Calculated properties

DFT-r2SCAN run on L10 NiFe (P4/mmm) finished: volume = 11.2 Å³/atom [measured: volume = 11.49 Å³/atom (diffraction)]
DFT-PBEsol run on Ba2TiVS6 (P-3m1, #164) finished: volume = 21.4 Å³/atom
DFT-PBE run on ReMoO6 (P4/mmm), +0.8% biaxial strain in the (001) plane finished: volume = 13.9 Å³/atom
DFT-PBEsol run on AgAlSeS (I212121, #24), (001) biaxial strain, ε = -3% finished: volume = 21.9 Å³/atom